Simulation summary

Na7Sr8Mn8FeH48 (P1) / HSE / theoretical band gap: 1.7 eV
Na2MoO4 (Fd-3m) / r²SCAN / formation energy per atom: -2.3 eV/atom; vs experiment: formation enthalpy = -364 kcal/mol, or -2.25 eV/atom (298 K)
Ti4Cd2N (Fd-3m) / r2SCAN+rVV10 / volume: 15 A^3/atom
ZnSnC8O8N12H20Cl4 (P-1) / HSE06+D3 / theoretical band gap: 4.6 eV
MgHf2Ni9 (R-3m) / r²SCAN / net magnetic moment μ: 0.1 μB per atom
SnIrSe (P2_1/c) / the study of doping limits (r2SCAN, against HSE06's band edges) / n-type Fermi-level pinning position below the conduction band edge: -0.55 eV / p-type doping limit relative to the valence band maximum: -0.33 eV
RaCd2V2O8 (I4_1/acd) / r2SCAN+U / net magnetic moment μ: 0.0 μB per atom
Ba7Sr8Sn(O2)16 (P1) / r2SCAN0 / theoretical band gap: 5.9 eV
Mg2PdCu3 (R-3m) / r²SCAN / formation energy per atom: -0.3 eV/atom
GaTi3N2 (P63/mmc) / r2SCAN, for its lowest face / surface formation energy per unit area: 1.69 J m-2 / workfunction ϕ: 3.57 eV
AgV3O8 (P2_1/m) / HSE / theoretical band gap: 2.1 eV
Pr5UN6 (C2/m) / r2SCAN+rVV10 / bulk modulus: 153 GPa
NaLiS (P4/nmm) / r2SCAN+rVV10 / rigidity modulus: 27 GPa / modulus of elasticity: 66 GPa
Ti3W2MoB4 (Amm2) / r²SCAN / ρ: 9.56 g/cm³ / formation energy ΔEcp relative to the most competing phases: 41 meV per atom / crystal binding energy relative to isolated atoms: 6.72 eV/atom / density of states at the Fermi level: 0.32 per eV per atom
Au7CdAl2 (P21) / r²SCAN / formation energy per atom: -0.2 eV/atom
Zr3N2 (R-3c) / RPBE (remark: −2.22 eV on another face) / RPBE adsorption energy of CO: -1.796 eV
Ta3SiTe6 (Pnma) / r²SCAN / elongation of the Wulff shape: 1.05 / relative area of the most exposed facet family in the Wulff construction: 83 %
CaZnGa3 (I4mm) / r²SCAN / ρ: 5.47 g/cm³ / formation energy ΔEcp relative to the most competing phases: 14 meV per atom / crystal binding energy relative to isolated atoms: 2.84 eV/atom / density of states at the Fermi level: 0.18 per eV per atom
Cd2ZnO3 (Imm2), (100) surface / HSE06, as a correction to r2SCAN+rVV10 / HSE06 depth of the valence band maximum below the vacuum level: 6.48 eV / electron affinity χ of the lowest-energy surface calculated with HSE06: 5.19 eV
La6Sn3O2 (Cmmm), (112) surface plane / r²SCAN / electron work function: 2.5 eV
MoAl (P4/nmm) / r²SCAN / rigidity modulus: 110 GPa / modulus of elasticity: 275 GPa
Rb2ZnSnSe4 (Fddd) / HSE / theoretical Eg^dir: 2.70 eV / theoretical band gap with SOC: 2.63 eV
In27AsP26 (F-43m) / HSE / theoretical band gap: 1.4 eV
Li3Zn2SbO6 (C2/m), (10-1) surface plane / r²SCAN / surface formation energy: 0.9 J m-2
B2 ScPt (Pm-3m), (221) surface / r²SCAN / electron work function: 3.4 eV
Na3VSe4 (I-43m) / r²SCAN / bulk modulus: 24 GPa
B2 LuRh / r²SCAN / ρ: 12.46 g/cm³ / formation energy ΔEcp relative to the most competing phases: -164 meV per atom / crystal binding energy relative to isolated atoms: 5.90 eV/atom / density of states at the Fermi level: 0.32 per eV per atom
B6P (R-3m) / AFQMC on the volume (with the RPA's size correction) / equilibrium volume V0 from auxiliary-field QMC: 8.70 A^3/atom / AFQMC volume correction: 0.1 % / bulk modulus from auxiliary-field quantum Monte Carlo: 209 GPa; vs experiment: bulk modulus = 192 GPa (rhombohedral, alpha-boron related, powder, 300 K, synchrotron X-ray diffraction in diamond anvil cell)
ScTiP (Pnma), (210) surface plane / r²SCAN / surface formation energy: 1.6 J m-2
ZrW2 (Fd-3m) / r²SCAN / ρ: 13.71 g/cm³ / formation energy ΔEcp relative to the most competing phases: -140 meV per atom / density of states at the Fermi level: 0.39 per eV per atom; vs experiment: density = 14.31 g/cm³ (Cu2Mg type)
Ho2AuZn16 (R3m) / r²SCAN / volume: 15 A^3/atom
Ge4Te3S (P2/c) / HSE / theoretical band gap: 0.7 eV